r²SCAN predicts that GeTiO3 [Pm-3m, cubic] has an average volume per atom of 11 A^3/atom.
PET-OMAD-S (machine-learned potential) gives ordered Hf0.75Zr0.25O2 [P-4m2, tetragonal] (biaxial ε∥ = +3%, (110) plane) an average volume per atom of 11 A^3/atom.
GGA-PBEsol gives ZnNiB [Pmn21, orthorhombic] an average volume per atom of 10 A^3/atom.
r²SCAN gives Ti3Co3Ge2Si [P-6, hexagonal] (+2.4% axial strain in the [1-100] direction) an average volume per atom of 13 A^3/atom.
PET-MAD-S 1.6+D3(BJ) (machine-learned potential) predicts that YGaAlN3 [Cm, monoclinic] (-1.5% axial strain in the [001] direction) has an average volume per atom of 13 A^3/atom.
PET-OMat-S (machine-learned potential) gives ordered PbHf0.5Ti0.5O3 [R3m, rhombohedral] (biaxial ε∥ = +1.5%, (11-20) plane) an average volume per atom of 14 A^3/atom.
MACE-MPA-0 (machine-learned potential) predicts that HfW3Se8 [P1, triclinic] has an average volume per atom of 20 A^3/atom.
MACE-MPA-0 (machine-learned potential) predicts that Sr2TiMnO6 [P4/mmm, tetragonal] (P4/mmm ordering, 67% unlike pairs) has an average volume per atom of 12 A^3/atom.
GGA-PBEsol gives In2AlP3 [P3m1, trigonal] an average volume per atom of 24 A^3/atom.
GGA-PBE predicts that ZrSiC2 [P3m1, trigonal] (P3m1 ordering, 25% unlike pairs) has an average volume per atom of 13 A^3/atom.
MACE-MPA-0+D3(BJ) (machine-learned potential) predicts that ordered ZnTe0.25Se0.75 [R3m, rhombohedral] has an average volume per atom of 24 A^3/atom.
r²SCAN predicts that Li2NbSe2 [P-4m2, tetragonal] (biaxial ε∥ = +0.8%, (001) plane) has an average volume per atom of 21 A^3/atom.
GGA-PBEsol gives PtTl4 [Im-3m, cubic] (under an applied pressure of 2 GPa) an average volume per atom of 27 A^3/atom.
GGA-PBEsol gives CdHgTe2 [Pmn21] an average volume per atom of 34 A^3/atom.
PET-MAD-S 1.6+D3(BJ) (machine-learned potential) gives Te [P3221, trigonal] an average volume per atom of 36 A^3/atom.
PBE+D3(BJ) predicts that defect chalcopyrite HgGa2Se4 has an average volume per atom of 26 A^3/atom.
PET-OMAD-S (machine-learned potential) gives PdSe [P42/m] (-1.5% biaxial strain in the (001) plane) an average volume per atom of 19 A^3/atom. When unstrained PdSe (P42/mbc) is measured, the volume is 19.50 Å³/atom (153 K, diffraction).
vdW-DF predicts that beta-Mn2V2O7 (+2.4% axial strain in the [010] direction) has an average volume per atom of 13 A^3/atom. Experiment gives unstrained Mn2V2O7 (C2/m) a volume of 12.85 Å³/atom (diffraction).
GFN1-xTB (tight binding) predicts that ordered In0.25Ga0.75P [R3m, rhombohedral] (biaxial ε∥ = +2.4%, (11-20) plane) has an average volume per atom of 24 A^3/atom.
GGA-PBEsol gives Ag3AsO3 [R3c, rhombohedral] (biaxial ε∥ = +1%, (0001) plane) an average volume per atom of 14 A^3/atom.
r²SCAN predicts that ordered W0.8Mo0.2N [P-6m2, hexagonal] has an average volume per atom of 10 A^3/atom.
GGA-PBE predicts that ordered Mg0.5Zn0.5WO4 [P2, monoclinic] has an average volume per atom of 11 A^3/atom.
PET-OMat-S (machine-learned potential) predicts that EuAg5 [P6/mmm] (+0.5% biaxial strain in the (0001) plane) has an average volume per atom of 22 A^3/atom. Measurements on unstrained EuAg5 (P6/mmm) find a volume of 21.17 Å³/atom (diffraction).
PET-OMat-S (machine-learned potential) predicts that Zr6GaSn [P-6m2, hexagonal] (biaxial ε∥ = -1%, (0001) plane) has an average volume per atom of 21 A^3/atom.
LAK predicts that InN (biaxial ε∥ = -0.75%, (0001) plane) has an average volume per atom of 16 A^3/atom. Experiment gives unstrained InN (P63mc) a volume of 15.39 Å³/atom (diffraction).
GGA-PBEsol gives Sb2S [Cmce] (at 2 GPa) an average volume per atom of 24 A^3/atom.
GGA-PBE gives Ca3ZnF8 [Cmmm, orthorhombic] (biaxial ε∥ = -1.2%, (100) plane) an average volume per atom of 15 A^3/atom.
GGA-PBE predicts that MoAl5 [P6322, hexagonal] has an average volume per atom of 15 A^3/atom. In experiments on MoAl5 (P6322), the volume is 15.43 Å³/atom (diffraction).
MACE-MPA-0 (machine-learned potential) predicts that Al3NPAs [P3m1, trigonal] (-0.75% axial strain in the [0001] direction) has an average volume per atom of 18 A^3/atom.
LDA gives antiperovskite MnFe3N (-1% axial strain in the [110] direction) an average volume per atom of 10 A^3/atom.
PET-OMAD-S (machine-learned potential) gives K3TaO8 [I-42m, tetragonal] (biaxial ε∥ = +0.8%, (001) plane) an average volume per atom of 15 A^3/atom.
PBE+D3(BJ) gives Hf2ZrSSe5 [P3m1, trigonal] (biaxial ε∥ = +1%, (0001) plane) an average volume per atom of 24 A^3/atom.